DFT results

Q: What does r²SCAN give for Ra2ZnTeO6 [P-3m1]?
A: The high-frequency dielectric constant ε_∞ (r2SCAN) is 4.14.

Q: What does r²SCAN give for the vanadium beryllium carbide VBe2C2 [P-3m1]?
A: The bulk modulus B is 238 GPa.

Task: estimate the r²SCAN result for the (110) surface plane of Li-Fe-Ir compound LiFeIr2 [Fm-3m].
Answer: WF 4.37 eV

Q: What does r²SCAN+rVV10 give for the rubidium strontium gold telluride RbSrAuTe [P4/mmm]?
A: The bulk modulus B is 25 GPa.

Task: estimate the r²SCAN result for the (211) surface plane of Hf-Re-Pt compound Hf2RePt [Fm-3m].
Answer: WF 3.83 eV

Q: What does vdW-DF3-opt2 give for RuW18S35 [P3m1]?
A: The formation enthalpy is -0.81 eV atom⁻¹.

Task: estimate the rev-vdW-DF2 result for Bi4SnTe7 [P-3m1].
Answer: magnetic moment per atom 0.00 μB/atom

Q: What does r²SCAN+rVV10 give for Cr22VReO72 [Pm]?
A: The magnetic moment per atom is 0.00 μB/atom.

Q: What does r²SCAN give for the (101) surface of ZrPd6Zn [P4/mmm]?
A: The WF is 4.56 eV.

Q: What does r²SCAN give for the cesium tantalum selenide CsTa2Se4 [P-6m2]?
A: The mean atomic volume is 27.7 A^3/atom.

Task: estimate the r²SCAN result for FeSi-type PdAl(110).
Answer: WF 4.61 eV

Q: What does r²SCAN+U give for the calcium magnesium chromium oxide CaMg30CrO32 [P4/mmm]?
A: The bulk modulus B is 164 GPa.

Task: estimate the r²SCAN result for the molybdenum aluminum boride Mo3AlB8 [P6/mmm].
Answer: formation enthalpy -0.22 eV atom⁻¹

Task: estimate the r²SCAN result for Pt7Cu2Zn11 [P4/mmm].
Answer: mass per unit volume 13.23 g cm⁻³, ΔE vs. competing phases 27 meV atom⁻¹, cohesive energy per atom 3.67 eV atom⁻¹ and DOS(E_F) 0.28 per eV per atom

Task: estimate the r²SCAN result for the Ba-Ca-Pt-In compound Ba2Ca13Pt6In3 [C2/m].
Answer: E_surf for the lowest-energy termination of the most easily formed face 0.42 J m⁻² and electron work function for the energetically most favorable surface orientation and termination 1.98 eV

Task: estimate the HSE06 result for the magnesium tungsten oxide Mg3WO6 [R3] (remark: without LO-TO splitting).
Answer: highest Γ-point phonon frequency 841 cm-1

Q: What does r²SCAN+rVV10 give for the (101) surface plane of nickel phosphide Ni3P [Pnma] (spin-restricted)?
A: The WF is 4.70 eV.

Q: What does PBEsol give for the Mg-Hf-Pd-Cd compound Mg3HfPd4Cd2 [C2/m]?
A: The formation enthalpy is -0.56 eV atom⁻¹.

Q: What does r²SCAN give for the titanium vanadium carbide TiV2C2 [P-3m1]?
A: The magnetic moment per atom is 0.00 μB/atom.

Experimentally, FeGaO3 (R3c) has a bulk modulus of 223 GPa (powder, synchrotron X-ray diffraction in a diamond anvil cell).
Task: estimate the r²SCAN+U+rVV10 result for FeGaO3 [R-3].
Answer: bulk modulus B 230 GPa

Task: estimate the r²SCAN result for the potassium nickel silicide KNi2Si2 [I4/mmm].
Answer: calculated band gap 0.00 eV

Task: estimate the r²SCAN result for the nickel aluminum carbide Ni6Al2C [Fm-3m].
Answer: mass per unit volume 7.32 g cm⁻³, ΔE vs. competing phases 20 meV atom⁻¹, cohesive energy per atom 5.10 eV atom⁻¹ and DOS(E_F) 0.77 per eV per atom

Q: What does r²SCAN give for the (110) surface of Ba2Sb7I [P213]?
A: The specific surface energy is 0.21 J m⁻².

Q: What does r²SCAN give for the titanium rhenium carbide TiReC2 [P6_3/mmc]?
A: The formation enthalpy is -0.32 eV atom⁻¹.